{"compound": "ClGeLi3S2", "space_group": "P2_1/m", "method": "r2SCAN", "density [g/cm³]": 2.30, "energy above competing phases [meV/atom]": 61, "cohesive energy [eV/atom]": 3.57}
{"compound": "AgCd2F6Ta", "space_group": "P-31m", "method": "r2SCAN+rVV10", "density [g/cm³]": 6.77, "energy above competing phases [meV/atom]": 88, "cohesive energy [eV/atom]": 4.34, "states at Fermi level [per eV per atom]": 0.08}
{"compound": "Te2Tl", "space_group": "C2/c", "method": "r2SCAN+rVV10", "net magnetic moment [μB/atom]": 0.00}
{"compound": "IrScY", "space_group": "Pnma", "method": "r2SCAN, from the Fermi surface", "mean plasma frequency [eV]": 2.03}
{"compound": "C7KN7Pt3", "space_group": "C2", "method": "HSE06, on the structure from r2SCAN, of the electrons alone, at long wavelengths", "birefringence in HSE06": 0.456, "refractive index in HSE06": 1.742}
{"compound": "Ba2InSbSe5", "space_group": "Cmc2_1", "method": "r2SCAN", "electronic permittivity by r2SCAN": 7.65}
{"compound": "PdBr2", "space_group": "P21/c", "method": "rev-vdW-DF2", "volume [Å³/atom]": 26.2, "experiment": "PdBr2 (C2/c): volume = 27.39 Å³/atom (diffraction)"}
{"compound": "AsF6In", "space_group": "R-3", "method": "G₀W₀@r2SCAN (with r2SCAN's spin-orbit coupling added)", "computed least direct gap by G0W0 with spin-orbit coupling [eV]": 7.21, "computed excess of the least direct gap over the band gap by G0W0 with spin-orbit coupling [eV]": 0.15}
{"compound": "Ir4LiReZn2", "space_group": "P-6m2", "method": "r2SCAN", "net magnetic moment [μB/atom]": 0.00}
{"compound": "Cl2GaLiTe", "space_group": "Pmn2_1", "method": "HSE06", "computed least direct gap [eV]": 3.42}
{"compound": "Ca3F16Li8Zn", "space_group": "P4/nmm", "method": "r2SCAN", "density [g/cm³]": 3.14, "energy above competing phases [meV/atom]": 31, "cohesive energy [eV/atom]": 4.65}
{"compound": "BiLi2", "space_group": "Cmcm", "method": "r2SCAN+rVV10", "density [g/cm³]": 5.79, "energy above competing phases [meV/atom]": 38, "states at Fermi level [per eV per atom]": 0.22}